DFT results

Task: estimate the r²SCAN+SOC result for Sc4As3S (space group Cmmm) (+2% biaxial strain in the (001) plane).
Answer: density of states within about 0.2 eV of the Fermi energy 0.242 states/eV per atom, energy relative to the unstrained structure 9.532 meV per atom and mean in-plane stress (negative in compression) 3.700 GPa

Q: What does rVV10 give for Hf3Te2 (space group I4/mmm, no. 139) (biaxially strained by -0.75% in the (001) plane)?
A: The lowest zone-centre optic mode frequency (negative when imaginary) is 58.49 cm⁻¹.

Task: estimate the hybrid DFT (HSE06) result for Sr4CuAu (space group P4/mmm, no. 123) (remark: doubtful: it includes the strain energy of another functional's geometry).
Answer: formation energy -0.17 eV atom⁻¹

Q: What does DFT (r2SCAN) give for LaCuSeTe (space group R-3m, no. 166)?
A: The calculated direct gap E_g,dir is 0.887 eV.

Q: What does hybrid DFT (HSE06) give for SrO2 (space group C2/c, no. 15) (biaxially strained by -2.25% in the (001) plane)?
A: The calculated direct gap E_g,dir is 5.465 eV.

Q: What does DFT-PBEsol give for Al2CTe (space group I-42d, no. 122)?
A: The formation energy is -0.15 eV atom⁻¹.

Q: What does DFT (LDA) give for CuO (space group P42/mmc) (-2.4% uniaxial strain along [100], other dimensions held) (remark: without LO-TO splitting)?
A: The top zone-centre optical mode is 570 cm⁻¹.
Experiment gives unstrained CuO (monoclinic tenorite, C2/c) a highest zone-centre phonon of 633.5 cm⁻¹ (powder, in situ Raman).

Task: estimate the DFT-PBEsol result for Hf3VN4 (space group Pmmm, no. 47).
Answer: aggregate compressional wave velocity V_P 6.255 km s⁻¹, v_t (polycrystal) 3.615 km s⁻¹ and θ_D from the mean sound velocity 540.0 K

Task: estimate the rVV10 result for LuScO2BrCl (space group Pmm2, no. 25) (remark: doubtful).
Answer: hole effective mass (harmonic mean over directions) 1.010 m_e

Q: What does DFT-PBEsol give for FrScO2 (space group P63/mmc, no. 194)?
A: The static dielectric constant κ is 33.5.

Q: What does PBE0 give for Al2NP (space group R3m, no. 160)?
A: The calculated direct gap E_g,dir is 1.080 eV.

Task: estimate the DFT-PBEsol result for ordered Ba0.25Ca0.75S (space group P4/mmm, no. 123) (remark: doubtful).
Answer: hole effective mass (harmonic mean over directions) 0.625 m_e